Calculated properties

compound; space group; system; experiment; method; remark; electron affinity (EA) [eV]
FrInO2; I-42d; (110) surface, 20.2 Å film; -; r2SCAN+rVV10; -; 2.97
orthorhombic Pb3S2Se; Immm, no. 71; (100) facet, slab thickness = 8.4 Å; -; LDA; -; 3.68
orthorhombic GeS; -; free-standing 2D crystal, 2L; GeS (Pnma): electron affinity = 4.11 eV (photoemission ionisation energy minus band gap); MS2; -; 3.50
monoclinic Ag2CdSiSeTe3; Cm, no. 8; (010) facet, slab thickness = 13.1 Å; -; HSE06; -; 4.23
InGa3Se3S; Pm; sheet, 1 layer; -; PBEsol+D3(BJ); -; 4.13
LaPTe; Pnma; (010) surface, 8.0 Å film; -; optPBE-vdW; -; 4.44
Rb3HCl2; -; (11-20)-oriented slab, roughly 9 Å in thickness, a {110} face of the cubic parent, outermost rubidium substituted with thallium; -; GAM; -; 1.37
Sr2MgS3; P-3m1; (10-10) surface, 7.0 Å film; -; r2SCAN; -; 2.35
calcium manganese chloride CaMnCl4; -; chromium substituting for manganese in a sheet, substituted fraction x = 1/6; -; PBEsol; -; 4.42
monoclinic Pb3CdSSe3; Cm, no. 8; (010) facet, slab thickness = 8.4 Å; -; LDA; -; 3.67
Pd3V2S8; P-3m1; sheet, 3 layers; -; mBEEF; -; 5.56
tetragonal ordered CuIn0.5Al0.5Se2; I-42m, no. 121; (100) facet, slab thickness = 14.2 Å; -; vdW-DF-cx; -; 4.26
rhombohedral ordered Mg0.25Hg0.5Zn0.25Te; R3m, no. 160; (11-20) facet, slab thickness = 11.3 Å; -; PBEsol; -; 4.13
CoSb2O3Br2; P-1; sheet, 1 layer; -; HISS; not the ground state; 3.31
BSi2As; I-42d; (110) surface, 3.6 Å film; -; PBEsol; -; 4.61
rhombohedral ordered In0.75Ga0.25As0.25Sb0.75; R3m, no. 160; (11-20) facet, slab thickness = 4.5 Å; -; r2SCAN+D3(BJ); -; 3.69
trigonal cesium strontium manganese bromide Cs2SrMnBr6; P-3m1, no. 164; (10-10) facet, slab thickness = 20.0 Å; -; r2SCAN; -; 2.24
monoclinic Ge2Si5C; Cm, no. 8; (010) facet, slab thickness = 5.5 Å; -; r2SCAN+D3(BJ)+SOC; doubtful: the cells may differ in a second way, such as a distortion that only some of them made, so their differences needn't come from the stated change; 4.76
orthorhombic SrSiO3; Pna21, no. 33; (010) facet, slab thickness = 22.5 Å; -; HSE12s; -; 1.19
Mg6SSe5; C2/m; (010) surface, 5.7 Å film; -; optB86b-vdW; -; 4.52
MoTe2; P-6m2; sheet, 1 layer; MoTe2 (P63/mmc): electron affinity = 4.14 eV (film, 5.6 nm, UPS valence edge combined with the Tauc gap); r2SCAN+rVV10; -; 3.90
orthorhombic ordered Mg0.4Cd0.6Te; Imm2, no. 44; (100) facet, slab thickness = 6.9 Å; -; HISS; -; 3.24
monoclinic potassium palladium fluoride K2PdF4; C2/m, no. 12; (110) facet, slab thickness = 10.0 Å; -; r2SCAN; -; 2.48
monoclinic ordered MoSe1.5Te0.5; Pm, no. 6; free-standing 2D crystal, 1 ML; -; HSEsol; doubtful: this k-mesh is coarse for a metal; 5.26